- monoclinic Ag4KCsRb2Te4 (C2/m): DFT-PBEsol lowest zone-center optical phonon frequency (negative if imaginary) 31.54 cm^-1
- orthorhombic AlBAsSb (Pmm2): SCAN theoretical band gap 0.00 eV
- trigonal CuNb2CS2 (P3m1): HSE12s theoretical band gap 0.00 eV
- rhombohedral InAgSe2 (R-3m), -0.75% biaxial strain in the (11-20) plane: MACE-MPA-0 (machine-learned potential) lowest zone-center optical phonon frequency (negative if imaginary) 48.01 cm^-1
- trigonal BAl2P2As (P3m1): DFT-PBEsol direction-averaged hole mass mh (harmonic mean) 0.304 m_e, Voigt–Reuss–Hill shear modulus 51.18 GPa, Young's modulus (Voigt–Reuss–Hill average) 129.6 GPa, single-crystal elastic constant C11 153.3 GPa, single-crystal elastic constant C12 52.67 GPa
- Ba2SrCu6Al3 (C2/m): rMS-RPBEl average volume per atom 22.8 Å³/atom
- rhombohedral Ga7NSb6 (R3m): PET-OMat-S (machine-learned potential) ΔHf 0.02 eV atom⁻¹
- Na3IF2 (P-3m1): B1WC lowest zone-center optical phonon frequency (negative if imaginary) 65.94 cm^-1
- wolframite-type NiMoO4 (P2/c): hybrid DFT (HSE06) (remark: not the ground state) maximum site-projected spin moment 1.746 μ_B [experiment: NiMoO4 (C2/m): ordered moment 1.45 μB (for Ni, 1.5 K, neutron powder diffraction)]
- CdI2-type ZrTe2, +1% uniaxial strain along [11-20]: LDA (VWN) DOS near EF (about ±0.2 eV) 0.318 states/eV per atom, ⟨vF⟩ 4.282 10⁵ m/s
- tetragonal InV2 (I4/mmm), -3% biaxial strain in the (001) plane, other dimensions held: DFT (r2SCAN) (remark: doubtful) strain energy Es 34.96 meV/atom
- tetragonal CuRh2 (I4/mmm): HISS average volume per atom 13.1 Å³/atom
- stannite ZnCu2SiTe4 (I-42m), +2.4% biaxial strain in the (100) plane: PET-OMat-S+D3(BJ) (machine-learned potential) strain energy Es 6.169 meV/atom, average in-plane stress (tensile positive) 1.580 GPa
- monoclinic GaIn2AsP2 (Cm): DFT (r2SCAN) average volume per atom 22.9 Å³/atom
- LaCuGa2 (R-3m): HSE12s DOS near EF (about ±0.2 eV) 0.391 states/eV per atom, ⟨vF⟩ 6.487 10⁵ m/s
- cubic In2NiPd (Fm-3m): hybrid DFT (HSE06) (remark: without LO-TO splitting) ω_max(Γ) 155 cm^-1
- tetragonal BaGeN2 (P4/nmm): r2SCAN+rVV10 theoretical band gap 0.00 eV
- Pb2Sn2HgSe5 (Cm): DFT-PBEsol ΔHf -0.42 eV atom⁻¹
- cubic AuCa2Sb (Fm-3m): revM11 theoretical band gap 3.68 eV
- rhombohedral CoRu4Mo (R3), +0.8% biaxial strain in the (0001) plane: PET-OMat-S (machine-learned potential) (remark: without LO-TO splitting) ω_max(Γ) 229 cm^-1
- PtNiS4 (C2/m): rVV10 lowest zone-center optical phonon frequency (negative if imaginary) 126.2 cm^-1
- tetragonal InCd2AgS4 (I-42m), at 3 GPa: evGW0@PBEsol theoretical band gap 1.66 eV
- γ′-Co3Ti, -0.75% biaxial strain in the (001) plane: DFT-PBEsol (remark: doubtful: the cells may be in different spin or electronic states, so their differences needn't come from the stated change) DOS near EF (about ±0.2 eV) 1.323 states/eV per atom, ⟨vF⟩ 2.438 10⁵ m/s, spin polarisation of the electronic states near the Fermi level -19.06 %, maximum site-projected spin moment 0.199 μ_B, strain energy Es -4.108 meV/atom, average in-plane stress (tensile positive) -0.466 GPa
- rhombohedral WZrHfC2 (R3m): SevenNet-0 (machine-learned potential) single-crystal elastic constant C44 87.37 GPa, polycrystalline Poisson's ratio ν (Hill average) 0.345, longitudinal acoustic velocity (polycrystalline average) 5.539 km s⁻¹, aggregate shear-wave velocity VS 2.692 km s⁻¹, Debye temperature ΘD from the average sound velocity 374.1 K
- tetragonal Mg3BeSe4 (I-42m): DFT-PBEsol static dielectric constant 7.8
- W2SeS2Te (P1): rVV10 (remark: doubtful: it relaxed to a cell whose proportions differ from the given one's by over 8%) ΔHf -0.53 eV atom⁻¹
- rhombohedral Ga2ZnSc (R-3m): DFT-PBEsol single-crystal elastic constant C13 50.91 GPa, single-crystal elastic constant C33 108.9 GPa, single-crystal elastic constant C44 50.45 GPa, orientationally averaged unscreened plasma frequency 4.478 eV, ωp (basal plane) 4.315 eV, intraband plasma frequency ωp (E ∥ c) 4.788 eV
- hexagonal SnPt2Sc (P63/mmc): DFT (r2SCAN) unit cell dimension a 4.446 angstrom, lattice parameter c 8.713 angstrom, crystal density 12.33 g/cc, nearest-neighbor distance averaged over all atoms 2.744 angstrom
- monoclinic TaSn3Se6Te2 (P2/m): rVV10 ΔHf -0.31 eV atom⁻¹
- SrGa2O4 (P21): DFT (r2SCAN) direction-averaged hole mass mh (harmonic mean) 1.604 m_e
- monoclinic Os2Ca2Ge2C (C2/m), on the lattice of Ca2Fe2Ge2C: hybrid DFT (HSE06) DOS near EF (about ±0.2 eV) 0.259 states/eV per atom
- MgPdGa (I4mm): MACE-MPA-0 (machine-learned potential) average volume per atom 16.3 Å³/atom